formula & space group & case & functional & remark & energy of formation [eV per atom] & experiment \\
\hline
LuSBr & #59 & - & PBE & doubtful: it includes the strain energy of another functional's geometry & -2.09 & - \\
wurtzite tin monocarbide & - & - & PET-MAD-S 1.6 (machine-learned potential) & - & 0.73 & - \\
Sn$_8$NiSb & #21 & - & MACE-MPA-0 (machine-learned potential) & - & -0.01 & - \\
Ga$_4$Se$_3$S & #156 & - & LDA & - & -0.63 & - \\
AlZn$_2$Hf & #123 & - & PET-OMat-S (machine-learned potential) & - & -0.32 & - \\
PtN$_6$H$_{12}$O$_4$ & #12 & - & LDA & doubtful: it includes the strain energy of another functional's geometry & -0.75 & - \\
HfCu & Cm & - & PBEsol & - & -0.14 & - \\
GaIn$_2$SeS$_3$ & #156 & - & r2SCAN+rVV10 & doubtful: it includes the strain energy of another functional's geometry & -0.65 & - \\
platinum diantimonide & #164 & - & r2SCAN+rVV10 & doubtful: it includes the strain energy of another functional's geometry & -0.36 & PtSb2 (Pa-3): formation enthalpy = -159.6 kJ/mol (powder, high-temperature direct synthesis calorimetry) \\
FeCo & #221 & - & WC & - & -0.03 & - \\
rock-salt lead monoselenide & - & - & SCAN & doubtful: it includes the strain energy of another functional's geometry & -0.57 & formation enthalpy = -102.9 kJ/mol (298 K) \\
LiNaSe$_2$ & #164 & - & r2SCAN & - & -0.98 & - \\
YAl2InN4 & I-4m2 & - & r2SCAN+SOC & doubtful: it includes the strain energy of another functional's geometry & -0.95 & - \\
BaCuP & P63/mmc & - & PBE & doubtful: it includes the strain energy of another functional's geometry & -0.74 & - \\
Zn$_3$HgCd$_2$Te$_6$ & #156 & P3m1 atomic arrangement with 10% mixed pairs & PBEsol & - & -0.32 & - \\
PbGeZrTiO$_6$ & #25 & - & PBE & doubtful: it includes the strain energy of another functional's geometry & -2.31 & - \\